Simulation summary

crystal  space group  system  method  remark  result  observed
ordered Cs$_{0.5}$Rb$_{0.5}$GaO$_{2}$  No. 82  -  r2SCAN  -  one-third of the trace of the high-frequency dielectric tensor 3.182; direction-averaged n(0) 1.784; signed birefringence (n$_{ε}$ − n$_{ω}$) -0.022  -
ZnAt$_{2}$  No. 137  -  LDA  -  softest optical mode frequency at q = 0 (negative if unstable) 21.24 cm⁻¹  -
h-BN  -  uniaxial [1-100] strain of +2.4%  rev-vdW-DF2  -  strain energy 12.91 meV per atom; σ (uniaxial, tension positive) 19.24 GPa  -
Mg$_{2}$PdO$_{4}$  No. 65  -  r2SCAN  without LO-TO splitting  highest-frequency Γ mode without LO–TO splitting 608 cm⁻¹  -
K2VMnF6  Fm-3m  -  HSE06  -  theoretical VBM–CBM gap 3.20 eV  -
InSn  No. 123  under an applied pressure of 3 GPa  MACE-MPA-0 (machine-learned potential)  doubtful: it relaxed to a cell whose proportions differ from the given one's by over 8%  softest optical mode frequency at q = 0 (negative if unstable) 43.10 cm⁻¹  -
Sc$_{2}$Te$_{2}$Se  No. 9  strained +1.5% in shear between [010] and [001]  MS1  -  strain energy 0.623 meV per atom; shearing stress 0.492 GPa  -
MgMoO$_{4}$  No. 14  -  HISS  doubtful  electron effective mass m* 2.89 m₀  -
SrYAuSTe$_{2}$  No. 63  in the SrLaAuSTe$_{2}$ lattice  PBEsol  -  theoretical direct band gap 0.695 eV  -
Y$_{3}$GaC  No. 221  -  PBEsol+U  -  V/N 22.2 Å³ per atom  -
GeBi4Te7  P-3m1  -1.6% uniaxial strain along [11-20]  r2SCAN+rVV10  -  softest optical mode frequency at q = 0 (negative if unstable) 11.08 cm⁻¹  -
RbCd$_{2}$BO$_{3}$Br$_{2}$  No. 155  -  SevenNet-l3i5 (machine-learned potential)  -  softest optical mode frequency at q = 0 (negative if unstable) 27.98 cm⁻¹  -
AuNiIn  No. 216  -  PBEsol+DMFT  -  maximum PM-phase persistent d-shell moment 0.314 Bohr magnetons; largest instantaneous d-shell magnetic moment 1.008 Bohr magnetons; QP mass enhancement 1.952  -
ordered CaMgSn$_{0.5}$Ge$_{0.5}$  No. 74  -  PBEsol  -  heat of formation -0.56 eV atom⁻¹  -
Si$_{5}$C$_{3}$  No. 160  uniaxial [0001] strain of -1%  MACE-MPA-0 (machine-learned potential)  -  strain energy 0.818 meV per atom; σ (uniaxial, tension positive) -2.223 GPa  -
ScZrN  No. 187  -  HSEsol  -  density of states N(E) averaged over approximately E$_{F}$ ± 0.2 eV 0.214 states/eV per atom; G$_{H}$ 77.61 GPa; Hill-averaged Young's modulus 195.3 GPa; elastic constant C$_{11}$ 317.8 GPa; elastic constant C$_{12}$ 85.88 GPa; elastic constant C$_{13}$ 44.19 GPa  -
ScZrRuCo  No. 216  -  RPA@r2SCAN  -  heat of formation -0.51 eV atom⁻¹  -
ordered AlP$_{0.4}$As$_{0.6}$  No. 119  -  HSE06  -  theoretical direct band gap 2.280 eV  -
Cu2HfP2  P-3m1  at 2 GPa  r2SCAN  -  volumetric change -1.373 %  -
W$_{2}$Al  No. 164  -  SevenNet-0 (machine-learned potential)  -  V/N 15.7 Å³ per atom  -
Pd$_{3}$PtAl$_{8}$  No. 221  -  SCAN+rVV10  -  V/N 16.7 Å³ per atom  -
W$_{3}$TaSi$_{8}$  No. 123  -  HSE06  -  density of states N(E) averaged over approximately E$_{F}$ ± 0.4 eV 0.144 states/eV per atom  -
CsSbTeO6  P312  -  r2SCAN+rVV10  -  orientationally averaged effective hole mass (harmonic average) 2.359 m₀  -
LuPO$_{4}$  No. 125  -  HSE06  -  theoretical VBM–CBM gap 6.35 eV  LuPO4 (I41/amd): optical gap = 8.6 eV (host exciton creation energy)
SrCaAu2Ga2  P-3m1  -1.5% uniaxial strain along [1-100]  LAK  -  density of states N(E) averaged over approximately E$_{F}$ ± 0.2 eV 0.493 states/eV per atom  -
CaMgPd2Ga2  P-3m1  -  WC  -  density of states N(E) averaged over approximately E$_{F}$ ± 0.2 eV 0.408 states/eV per atom  -
ordered Mg$_{0.75}$Cd$_{0.25}$S$_{0.25}$Te$_{0.75}$  No. 160  in the Mg$_{3}$ZnSTe$_{3}$ lattice  r2SCAN  -  softest optical mode frequency at q = 0 (negative if unstable) 43.76 cm⁻¹; one-third of the trace of the high-frequency dielectric tensor 5.296; direction-averaged n(0) 2.301; signed birefringence (n$_{ε}$ − n$_{ω}$) -0.052  -
EuGe2-type BaSi$_{2}$  -  uniaxial [0001] strain of -2.4%  r2SCAN  -  unit cell dimension a 4.073 Å; c-axis lattice parameter 5.249 Å; volumetric mass density 4.260 g cm⁻³; nearest-neighbor distance averaged over all atoms 2.722 Å; minimum distance from Ba to its nearest neighbors 3.297 Å; longest Ba bond length in the first coordination shell 3.297 Å  BaSi2 (high-pressure form, EuGe2 type, P-3m1): a = 4.047, c = 5.33 Å (X-ray diffraction), density = 4.26 g/cm³
LiVCoAl  No. 216  -  HSE06  -  theoretical VBM–CBM gap 0.94 eV  -
NaCaCdP  No. 216  -  PBEsol  -  Poisson's ratio from the Hill-averaged bulk and shear moduli 0.273; speed of sound (longitudinal, polycrystalline) 4.252 km/s; transverse acoustic velocity v$_{T}$ in polycrystalline form 2.376 km/s; elastic-constant Debye temperature T$_{D}$ 279.3 K  -
Mg$_{6}$InSn  No. 123  -  SevenNet-l3i5 (machine-learned potential)  -  G$_{H}$ 7.88 GPa; Hill-averaged Young's modulus 22.23 GPa; elastic constant C$_{11}$ 56.11 GPa; elastic constant C$_{12}$ 33.85 GPa; elastic constant C$_{13}$ 33.64 GPa; elastic constant C$_{33}$ 56.21 GPa  -
ordered Ga$_{0.8}$Al$_{0.2}$P$_{0.6}$Sb$_{0.4}$  No. 160  in the Ga$_{4}$AlAs$_{3}$Sb$_{2}$ lattice  LDA  -  theoretical VBM–CBM gap 0.00 eV  -